Calculated properties

GFN1-xTB (tight binding) run on SnGe3 in P-4m2, +1% biaxial strain in the (100) plane finished: volume = 26.3 Å3/atom
GFN1-xTB (tight binding) run on In6SbAs5 in P3m1 finished: volume = 29.2 Å3/atom
PW91 run on CoAuNi2Si4 in Pm finished: volume = 13.4 Å3/atom
GFN1-xTB (tight binding) run on Ti2CN in P4/mmm finished: volume = 9.5 Å3/atom
PET-OMat-S (machine-learned potential) run on LiYSi2O6 in P4/mmm, at a pressure of 4 GPa finished: volume = 9.0 Å3/atom
DFT-PBEsol run on Zn4SSe2Te in Pmm2, +1% [100] uniaxial strain finished: volume = 22.9 Å3/atom
PET-OMAD-S (machine-learned potential) run on thortveitite (scandium disilicate), +1% biaxial strain parallel to (001) finished: volume = 11.6 Å3/atom; vs experiment: unstrained Sc2Si2O7 (C2/m): volume = 11.47 Å³/atom (diffraction)
rVV10 run on W2Se3Te in Imm2, Imm2 ordered phase, 36% dissimilar pairs finished: volume = 22.8 Å3/atom
DFT-PBE run on Sr2GeTe3 in P-3m1 finished: volume = 34.4 Å3/atom
MACE-MPA-0+D3(BJ) (machine-learned potential) run on AlScHf2O7 in C2 finished: volume = 12.5 Å3/atom
GFN1-xTB (tight binding) run on wurtzite gallium nitride, -2% biaxial strain parallel to (0001) finished: volume = 12.6 Å3/atom; vs experiment: unstrained GaN (P63mc): volume = 11.52 Å³/atom (diffraction)
DFT-r2SCAN run on Ni5Ge3 in C2/c finished: volume = 12.1 Å3/atom